| Formula | Symmetry | System | Theory | Result | experimental value |
|---|---|---|---|---|---|
| ice XI (H2O) | - | - | r²SCAN | volume 10 Å³ per atom | volume = 10.72 Å³/atom (diffraction) |
| Li2Rh3In2 | R-3m | - | r2SCAN+rVV10 | volume 15 Å³ per atom | - |
| α-BiB3O6 | - | - | r²SCAN | density 4.93 g/cm³; cohesive energy 6.09 eV/atom | density = 4.9 g/cm³ |
| Ta2Ru6B | Fm-3m | - | r²SCAN | formation energy -0.4 eV per atom | - |
| Sc2Na3F9 | R32 | - | r²SCAN | volume 18 Å³ per atom | - |
| TiLi2GeO5 | P-1 | - | an optimally tuned hybrid (PBE-based, with a spin-orbit correction) | computed excess of the least direct gap over the band gap, by the optimally tuned hybrid 0.06 eV | - |
| ZnCs3Br5 | I4/mcm | - | r2SCAN+rVV10 | volume 38 Å³ per atom | - |
| CuLuSrTe3 | Pnma | - | HSE06 | volume 29 Å³ per atom | - |
| Mn7Ge2 | P-3m1 | - | PBE | volume 12 Å³ per atom | - |
| WO2I2 | Imm2 | - | r2SCAN+rVV10 | magnetic moment 0.0 μB per atom | - |
| CdNa4O3 | P-1 | - | r²SCAN | magnetic moment 0.0 μB per atom | - |
| CaLi2 | P63/mmc | - | r²SCAN | formation energy 0.1 eV per atom | - |
| LiNa3Ge2O6 | C2/m | compare: mixture | BEEF-vdW against the same mixture | energy in BEEF-vdW above the mixture of its competing phases 70 meV per atom | - |
| Be2B9N9 | R3m | - | r²SCAN | density 3.15 g/cm³; energy above competing phases 186 meV/atom; cohesive energy 6.40 eV/atom; states at Fermi level 0.03 per eV per atom | - |
| PdCdF6 | R-3 | - | r2SCAN+rVV10 | formation energy -1.9 eV per atom | - |
| RhMgLiCl6 | R3 | - | r²SCAN | computed least direct gap 2.35 eV | - |